DFT results

| Crystal | Symmetry | Method | Cell volume per atom [Å3/atom] | experimental value |
|---|---|---|---|---|
| CuAg₃Br₄ | P-43m, cubic | DFT-PBE | 29.2 | - |
| B₁₂Ge₂C | Cm, monoclinic | MACE-MPA-0 (machine-learned potential) | 9.4 | - |
| rock-salt ZrN | Fm-3m, cubic | PET-OMat-S (machine-learned potential) | 12.1 | volume 11.99 Å³/atom (diffraction) |
| Hf₂Zr₄TiNbO₁₆ | Imm2, orthorhombic | MACE-MPA-0 (machine-learned potential) | 12.7 | - |
| MgGeP₂ | Pna2₁, orthorhombic | DFT-r2SCAN | 22.1 | - |
| Ni₃In₂Bi₂ | C2/m, monoclinic | SevenNet-0 (machine-learned potential) | 19.6 | - |
| ScGaO₃ | R32, rhombohedral | DFT-PBEsol | 10.8 | - |
| rock-salt HfN | Fm-3m | DFT-PBE | 11.7 | volume 11.53 Å³/atom (diffraction) |
| SnSi₂C₃ | Cmc2₁, orthorhombic | SevenNet-l3i5 (machine-learned potential) | 12.1 | - |
| PrYH₆ | P4/mmm, tetragonal | PBEsol+U | 9.1 | - |
| TaVO5 | P21/m | MACE-MPA-0+D3(BJ) (machine-learned potential) | 12.2 | TaVO5 (Pnma): volume 16.19 Å³/atom (diffraction) |
| Ca4SnPbO8 | P2/m | MACE-MPA-0 (machine-learned potential) | 13.9 | - |
| ordered Sn₀.₁₂₅Ge₀.₁₂₅Si₀.₇₅ | Amm2, orthorhombic | DFT-PBE | 22.5 | - |
| K2HgO2 | I4/mmm | DFT-PBEsol | 21.1 | volume 21.42 Å³/atom (diffraction) |
| Ag₃PtAu₂ | C2, monoclinic | DFT-PBEsol | 16.4 | - |
| PbBiFeZrO₆ | Imm2, orthorhombic | MACE-MPA-0 (machine-learned potential) | 15.2 | - |